{"compound": "CdSiN2", "space_group": "I-42d", "method": "DFT (LDA)", "calculated band gap [eV]": 1.94}
{"compound": "HfZrO4 (hafnium zirconate)", "space_group": "P21/m, #11", "system": "at the lattice parameters of HfTiO4", "method": "sX-LDA", "calculated band gap [eV]": 5.94}
{"compound": "As5 Ga1 In4", "space_group": "Imm2, #44", "method": "hybrid DFT (HSE06)", "calculated band gap [eV]": 0.50, "observed": "In0.8Ga0.2As (alloy, zinc blende, F-43m): band gap 0.52 eV (film, 300 K, photoluminescence)"}
{"compound": "9R-zinc monosulfide", "space_group": "R3m, #160", "method": "hybrid DFT (HSE06)", "calculated band gap [eV]": 3.34, "observed": "ZnS (phase not stated): band gap 3.7 eV (bulk)"}
{"compound": "O3 Ru1 Sb1", "space_group": "R3c, #161", "system": "at the lattice parameters of SbCrO3", "method": "HISS", "calculated band gap [eV]": 0.00}
{"compound": "F6 Sb1 Tl1", "space_group": "R-3, #148", "method": "hybrid DFT (HSE06)", "calculated band gap [eV]": 5.89}
{"compound": "Cd3 S2 Se4 Zn3", "space_group": "P3m1, #156", "system": "uniaxial [1-100] strain of +1.6%, laterally clamped", "method": "DFT (r2SCAN)", "calculated band gap [eV]": 1.23}
{"compound": "Ge1 Sr2 Zn3", "space_group": "R-3m, #166", "method": "hybrid DFT (HSE06)", "calculated band gap [eV]": 0.00}